Simulation summary

BaSiN2 [Cmce] was studied in GGA-PBE, where its E$_{form}$ equals -1.1 eV per atom.

ZrIn$_{2}$F$_{6}$ [#80] was studied in GGA-PBE, where its E$_{form}$ equals -2.8 eV per atom.

Within r2SCAN+U, Os$_{2}$TiZnSr$_{4}$O$_{12}$ [#2] is found to have an E$_{form}$ of -2.5 eV per atom.

CoZnAl2 [P4/mmm] was studied in r²SCAN, where its E$_{form}$ equals -0.2 eV per atom.

Within r2SCAN+U, Co$_{2}$Mg$_{5}$O$_{8}$ [#71] is found to have an E$_{form}$ of -2.4 eV per atom.

Ca6PtCd3 [Immm] was studied in r²SCAN, where its E$_{form}$ equals -0.4 eV per atom.

SrNaN [#189] was studied in r²SCAN, where its E$_{form}$ equals -0.2 eV per atom.

Pb$_{3}$La$_{4}$ [#220] was studied in GGA-PBE, where its E$_{form}$ equals -0.6 eV per atom. Measurements on Pb3La4 (I-43d) find a formation enthalpy of -489.1 kJ/mol (300 K, direct isoperibol calorimetry).

Within r2SCANh, Al$_{2}$SrTe$_{4}$ [#97] is found to have an E$_{form}$ of -1.1 eV per atom.

Pt$_{2}$FeMn [#139] was studied in r2SCAN+rVV10, where its E$_{form}$ equals -0.5 eV per atom.

Cs3InCl6 [P21/c] was studied in r2SCAN+rVV10, where its E$_{form}$ equals -2.0 eV per atom.

CaMgTe2 [P-421m] was studied in r²SCAN, where its E$_{form}$ equals -1.4 eV per atom.